| Formula | Space group | Case | Method | Remark | Result | experimental value |
|---|---|---|---|---|---|---|
| Cr₂SeTe | Amm2 | - | MACE-MPA-0 (machine-learned potential) | - | heat of formation -0.15 eV atom⁻¹ | - |
| NaMn₂InTe₄ | I4̄2m | - | DFT (PBE) | - | harmonic mean of the directional hole effective masses 1.364 m_0; highest spin magnetic moment among all atomic sites 4.016 μB | - |
| Pb₂LaTaO₆ | C2/m | - | MACE-MPA-0+D3(BJ) (machine-learned potential) | without LO-TO splitting | highest optical phonon frequency at Γ 730 cm^-1 | - |
| Hf₂Ti₃N₅ | I4/mmm | - | DFT-LDA | - | density of states within about 0.2 eV of the Fermi energy 0.387 states/eV per atom | - |
| NbWMo₂ | Fm3̄m | - | DFT (PBE) | - | a 6.396 Å; crystal density 11.90 g/cm^3; avg. NN distance rNN 2.769 Å | - |
| Al₃GaN₄ | P3m1 | - | PET-MAD-S 1.6+D3(BJ) (machine-learned potential) | - | atomic volume 10.6 Å³/atom | - |
| ZrNBr | - | 2D sheet | PET-OMat-S (machine-learned potential) | - | frequency of the lowest Γ-point optical mode (negative values denote imaginary frequencies) 44.05 cm^-1 | - |
| WC-type MoN | P6̄m2 | (0001) plane strained biaxially by +2.4% | vdW-DF-cx | - | density of states within about 0.2 eV of the Fermi energy 0.563 states/eV per atom; average Fermi velocity 5.994 10⁵ m/s; ΔE vs. the undeformed cell 22.61 meV/atom; average in-plane stress (tensile positive) 15.11 GPa | - |
| L12 Ni₃Ge | - | - | AM05 | - | frequency of the lowest Γ-point optical mode (negative values denote imaginary frequencies) 175.5 cm^-1 | - |
| GaAlNP | R3m | - | PET-MAD-S 1.6 (machine-learned potential) | - | K0 99 GPa | - |
| KScSn₂O₆ | P4/mmm | - | r2SCAN meta-GGA | - | atomic volume 12.7 Å³/atom | - |
| WSeTe | - | sheet, +3% biaxial strain in its plane | Stillinger-Weber (force field) | without LO-TO splitting | highest optical phonon frequency at Γ 344 cm^-1 | - |
| NaHZnP₂O₇ | P1̄ | uniaxial strain ∥ [100]: +1.5% | SevenNet-l3i5 (machine-learned potential) | - | atomic volume 11.4 Å³/atom | unstrained NaHZnP2O7 (P-1): volume = 10.75 Å³/atom (diffraction) |
| PdCuCoSn | F4̄3m | external pressure of 5 GPa | MACE-MPA-0 (machine-learned potential) | - | atomic volume 14.5 Å³/atom | - |
| AlIn₃P₄ | P4̄3m | - | DFT (PBE) | - | heat of formation -0.32 eV atom⁻¹ | - |
| Cu2PBr | P-6m2 | at 2 GPa | optB88-vdW | - | atomic volume 20.4 Å³/atom | - |
| CdZnHg2Te4 | P-42m | - | DFT (PBEsol) | - | atomic volume 32.8 Å³/atom | - |
| Pb₂CGe | P3m1 | - | rev-vdW-DF2 | - | density of states within about 0.4 eV of the Fermi energy 0.390 states/eV per atom | - |
| BiGaS₃ | P2₁/m | fixed BiInS₃ cell | DFT (PBEsol) | - | avg. NN distance rNN 2.383 Å; mean bond length between the Ga site and its 6 nearest neighbours 2.636 Å | - |
| Ni₃Ag₃Sn₂ | Amm2 | (001) plane strained biaxially by -2% | DFT (PBEsol) | - | atomic volume 15.2 Å³/atom | - |
| Al₄HfNbC₅ | R3m | fixed Al₄HfZrC₅ cell | DFT (PBE) | - | density of states within about 0.4 eV of the Fermi energy 0.204 states/eV per atom | - |
| InSbSe₂Te | R3m | fixed BiSbSe₂Te cell | r²SCAN+D3(BJ) | - | calculated band-gap energy 0.62 eV | - |
| Nb₅S₈ | - | 2D sheet, isotropic in-plane strain of +0.8% | PET-OMAD-S (machine-learned potential) | - | ΔE vs. the undeformed cell 1.465 meV/atom; mean in-plane 2D stress (positive = tensile) 2.022 N/m | - |
| HfGeSiO₆ | P2 | - | MACE-MPA-0 (machine-learned potential) | - | frequency of the lowest Γ-point optical mode (negative values denote imaginary frequencies) -73.77 cm^-1 | - |
| bcc Sr | - | (001) plane strained biaxially by +1.6% | r2SCAN meta-GGA | - | density of states within about 0.2 eV of the Fermi energy 1.223 states/eV per atom | - |
| chalcopyrite BeSiN₂ | - | uniaxial strain ∥ [001]: +1.2% | r2SCAN meta-GGA | - | atomic volume 8.4 Å³/atom | unstrained BeSiN2 (Pna21): volume = 8.36 Å³/atom (diffraction) |
| rock-salt WN | - | - | DFT (PBE) | - | atomic volume 10.3 Å³/atom | WN (P-6m2): volume = 10.23 Å³/atom (diffraction) |
| HfZrS2TeSe | Pm | -1.2% biaxial strain in the (001) plane | PBE+D3(BJ) | - | distance from S to its farthest first-shell neighbor 2.561 Å; strain component in the direction normal to (001) 0.594 % | - |
| LiAgCl₂ | P4/mmm | - | HSE06 hybrid DFT | - | calculated direct band gap 5.352 eV | - |
| Fe₄Co₃Ni | Cmmm | - | r2SCAN meta-GGA | doubtful: it includes the strain energy of another functional's geometry | heat of formation -0.14 eV atom⁻¹ | - |
| ScGa₂N₃ | P3m1 | - | PET-OMat-S (machine-learned potential) | without LO-TO splitting | highest optical phonon frequency at Γ 663 cm^-1 | - |
| NbTi3C4 | R-3m | -1% biaxial strain in the (0001) plane | DFT-LDA | - | density of states within about 0.2 eV of the Fermi energy 0.249 states/eV per atom; ΔE vs. the undeformed cell 3.943 meV/atom; average in-plane stress (tensile positive) -6.272 GPa | - |